DFT results

compound, space group, case, method, remark, result, observed
Ag3InCu2Sn2, Amm2, -, r2SCAN meta-GGA, -, formation energy 0.14 eV/atom, -
InAl₂Te₃, #12, -, rVV10, -, formation energy -0.34 eV/atom, -
Mg2Zn5Se7, R3m, -, DFT (PBEsol), -, hole mass (harmonic mean over directions) 0.334 m_e; shear modulus (Hill average) 22.50 GPa; Young's modulus (Hill average) 59.87 GPa; elastic constant C11 92.22 GPa; elastic constant C12 45.24 GPa, -
VCr₃, #71, -, DFT-LDA, -, density of states within about 0.2 eV of the Fermi level 0.558 states/eV per atom; mean Fermi velocity 5.252 10⁵ m/s, -
AlGa₃O₄F₄, #187, -, HSE06 hybrid DFT, -, hole mass (harmonic mean over directions) 2.329 m_e; shear modulus (Hill average) 71.76 GPa; Young's modulus (Hill average) 188.6 GPa; elastic constant C11 283.8 GPa; elastic constant C12 178.3 GPa; elastic constant C13 44.65 GPa, -
CaSn₂Se₃, #164, -, HSE06 hybrid DFT, -, calculated band gap 0.70 eV, -
LiGaSeS, #24, +0.75% equibiaxial strain in (001), HSEsol, -, volume 21.1 Å³/atom, -
PtSSe, #156, under 6 GPa, r²SCAN+D3(BJ), without LO-TO splitting, highest zone-center phonon frequency 341 cm-1, -
Sr₃CaO₄, #221, "uniaxially strained by +1% along [001], zero transverse strain", DFT (PBEsol), -, "energy relative to the unstrained cell 0.799 meV/atom; uniaxial stress, positive in tension 1.813 GPa", -
lead orthogermanate, #1, -, HSE06 hybrid DFT, -, calculated smallest direct gap 2.815 eV, -
zircon-type lutetium phosphate, #141, +1.5% [001] uniaxial strain, DFT (PBEsol), -, lowest optical phonon at the zone centre (negative if imaginary) 118.4 cm⁻¹; mean lattice thermal conductivity at 300 K 12.11 W/(m K); lattice thermal conductivity across the c axis at 300 K 11.36 W/(m K); lattice thermal conductivity along the c axis at 300 K 13.60 W/(m K); mean lattice thermal conductivity at 300 K with a single isotope of each element 12.13 W/(m K), "unstrained LuPO4 (I41/amd): thermal conductivity 11.97 W/(m K) (polycrystal, 98% dense, 293 K, from thermal diffusivity and specific heat)"
Cu₂AlSi, #225, -, DFT (PBEsol), without LO-TO splitting, highest zone-center phonon frequency 242 cm-1, -
Na₂InBi, #63, -, DFT (PBEsol), -, volume 28.7 Å³/atom, -
Ga₂AlNSb₂, #119, -, DFT (PBEsol), -, density of states within about 0.2 eV of the Fermi level 0.350 states/eV per atom, -
LaScGeO₅, #15, -, r2SCAN meta-GGA, -, formation energy -3.13 eV/atom, -
BaZnGa, #187, -, HISS, -, elastic constant C13 20.75 GPa; elastic constant C33 53.52 GPa; elastic constant C44 14.89 GPa; Poisson's ratio (Hill average) 0.345; longitudinal speed of sound in a polycrystal 3.108 km/s; transverse speed of sound in a polycrystal 1.514 km/s, -